{"compound": "AlGeSbO₆", "space_group": "P4₂nm, no. 102", "method": "r2SCAN+rVV10", "incompressibility [GPa]": 241}
{"compound": "Sn3WO6", "space_group": "C2/c", "method": "PBEsol", "incompressibility [GPa]": 27}
{"compound": "MnZrO₄", "space_group": "P2/c, no. 13", "method": "r2SCAN", "incompressibility [GPa]": 203}
{"compound": "BaNd₂S₄", "space_group": "Pnma, no. 62", "method": "r2SCAN+rVV10", "incompressibility [GPa]": 46}
{"compound": "In₉Se₈", "space_group": "P-6m2, no. 187", "method": "r2SCAN+rVV10", "incompressibility [GPa]": 17}
{"compound": "LiCaMg₃N₃", "space_group": "R3m, no. 160", "method": "r2SCAN+rVV10", "incompressibility [GPa]": 110}
{"compound": "GeAs", "space_group": "C2/m", "method": "r2SCAN", "incompressibility [GPa]": 20}
{"compound": "YBO₃", "space_group": "R-3c, no. 167", "expt.": "YBO3 (monoclinic pseudo-vaterite, C2/c): bulk modulus = 164 GPa (high-pressure powder XRD)", "method": "PBEsol", "incompressibility [GPa]": 146}
{"compound": "NdOBr", "space_group": "P4/nmm, no. 129", "method": "r2SCAN", "incompressibility [GPa]": 30}
{"compound": "V3AsN", "space_group": "Cmcm", "method": "r2SCAN", "incompressibility [GPa]": 158}
{"compound": "Ta", "space_group": "P6/mmm", "expt.": "Ta (Im-3m): bulk modulus = 200 GPa", "method": "r2SCAN", "incompressibility [GPa]": 192}
{"compound": "Hf₂Nb₄Ge₆Sb₅Te", "space_group": "P4mm, no. 99", "method": "r2SCAN", "incompressibility [GPa]": 115}
{"compound": "CrTaO4", "space_group": "Pbcn", "expt.": "CrTaO4 (alloy, P42/mnm): bulk modulus = 181 GPa", "method": "r2SCAN", "incompressibility [GPa]": 255}
{"compound": "stannite-type Cu₂CdSnS₄", "method": "r2SCAN+rVV10", "incompressibility [GPa]": 75}
{"compound": "AlTiO₃F", "space_group": "P4₂/m, no. 84", "method": "r2SCAN", "incompressibility [GPa]": 162}
{"compound": "CsHf₈Nb₈Si₁₆Sb₉Te₇", "space_group": "Cm, no. 8", "method": "r2SCAN+rVV10", "incompressibility [GPa]": 44}